Simulation summary

ZrSnS3Se (P3m1, No. 156) by PBE+D3(BJ) → E_form -1.02 eV atom⁻¹
MgZnSiSe4 (C2/m, No. 12) by DFT-PBE → E_form -0.51 eV atom⁻¹
CuPt-ordered InGaSb2 (R3m) by DFT-PBEsol → E_form -0.07 eV atom⁻¹
MgCdZn2O4 (P3m1, No. 156) by DFT (LDA) → E_form -1.85 eV atom⁻¹
CdSb (P63mc) by DFT-PBE → E_form 0.16 eV atom⁻¹ [measured: CdSb (Pbca): formation enthalpy -14.39 kJ/mol]
ScInN2 (C2, No. 5) by PET-OMAD-S (machine-learned potential) → E_form -0.92 eV atom⁻¹
Cs2Ge2Cl3I3 (P-4m2, No. 115) by DFT (r2SCAN) (remark: doubtful: it includes the strain energy of another functional's geometry) → E_form -1.22 eV atom⁻¹
Fe2Ni5 (R-3m, No. 166) by DFT-PBEsol → E_form 0.02 eV atom⁻¹
ScTe (P63mc, No. 186) by DFT (r2SCAN) (remark: doubtful: it includes the strain energy of another functional's geometry) → E_form -0.89 eV atom⁻¹
AlBN2 (P-62m, No. 189) by DFT (LDA) (remark: doubtful: it includes the strain energy of another functional's geometry) → E_form -1.21 eV atom⁻¹
TiTaCo2Si2 (P21/m, No. 11) by DFT-PBE → E_form -0.77 eV atom⁻¹
Fe2RhPtB4 (Pm) by DFT-PBEsol → E_form -0.27 eV atom⁻¹
AlB5As6 (P-62m, No. 189) by PET-OMAD-S (machine-learned potential) (remark: doubtful: it includes the strain energy of another functional's geometry) → E_form 0.49 eV atom⁻¹
MnZnS2 (Cm) by DFT-PBE → E_form -0.72 eV atom⁻¹
Tb2Mn3Ge5 (Ibam, No. 72) by DFT-PBE → E_form -0.43 eV atom⁻¹
ScGaAl2O6 (Cm, No. 8) by DFT-PBEsol → E_form -2.92 eV atom⁻¹
Co3NiSi8 (Pmmm, No. 47) by DFT-PBEsol → E_form -0.58 eV atom⁻¹
Ir5Sn7 (I4mm, No. 107) by vdW-DF → E_form -0.10 eV atom⁻¹
AuAlTe2 (P3m1) by DFT (LDA) (remark: doubtful: it includes the strain energy of another functional's geometry) → E_form -0.15 eV atom⁻¹
Rb2Pd3MnO6 (R-3m, No. 166) by PBE+U → E_form -1.39 eV atom⁻¹
Ag3In3AuSb (Pmm2) by PET-OMAD-S (machine-learned potential) → E_form -0.01 eV atom⁻¹
MoSSe (P-3m1, No. 164), P-3m1 configuration, 25% heteroatomic pairs by PBE+D3(BJ) → E_form -0.83 eV atom⁻¹
Cu2ZnSnS4 (P4mm, No. 99) by MACE-MPA-0 (machine-learned potential) (remark: doubtful: it includes the strain energy of another functional's geometry) → E_form -0.09 eV atom⁻¹ [measured: Cu2ZnSnS4 (I-4): formation enthalpy -468 kJ/mol, or -0.606 eV per atom (at 298 K, by reaction calorimetry from simple sulphides)]
V2NbCN2 (Immm, No. 71) by DFT-PBEsol → E_form -0.97 eV atom⁻¹
HgZn3Se2Te2 (P3m1, No. 156) by PBEsol+D3(BJ) → E_form -0.21 eV atom⁻¹
PtReS2Se2 (P3m1, No. 156) by MACE-MPA-0 (machine-learned potential) (remark: doubtful: it includes the strain energy of another functional's geometry) → E_form -0.03 eV atom⁻¹
Al6Se7 (P21/m) by PET-OMat-S (machine-learned potential) → E_form -0.63 eV atom⁻¹
Sc7GaN8 (C2/m, No. 12) by DFT-PBEsol (remark: doubtful: it includes the strain energy of another functional's geometry) → E_form -2.10 eV atom⁻¹
NaMg4LaSb4 (P2/m, No. 10) by PBEsol+D3(BJ) (remark: doubtful: it includes the strain energy of another functional's geometry) → E_form -0.59 eV atom⁻¹
K2WAgBr6 (Fm-3m, No. 225) by DFT-PBEsol → E_form -0.85 eV atom⁻¹
Ga2BP3 (Imm2, No. 44) by PET-MAD-S 1.6 (machine-learned potential) → E_form -0.38 eV atom⁻¹
SnMoS2Se2 (P2/m, No. 10) by DFT (LDA) (remark: doubtful: it includes the strain energy of another functional's geometry) → E_form -0.43 eV atom⁻¹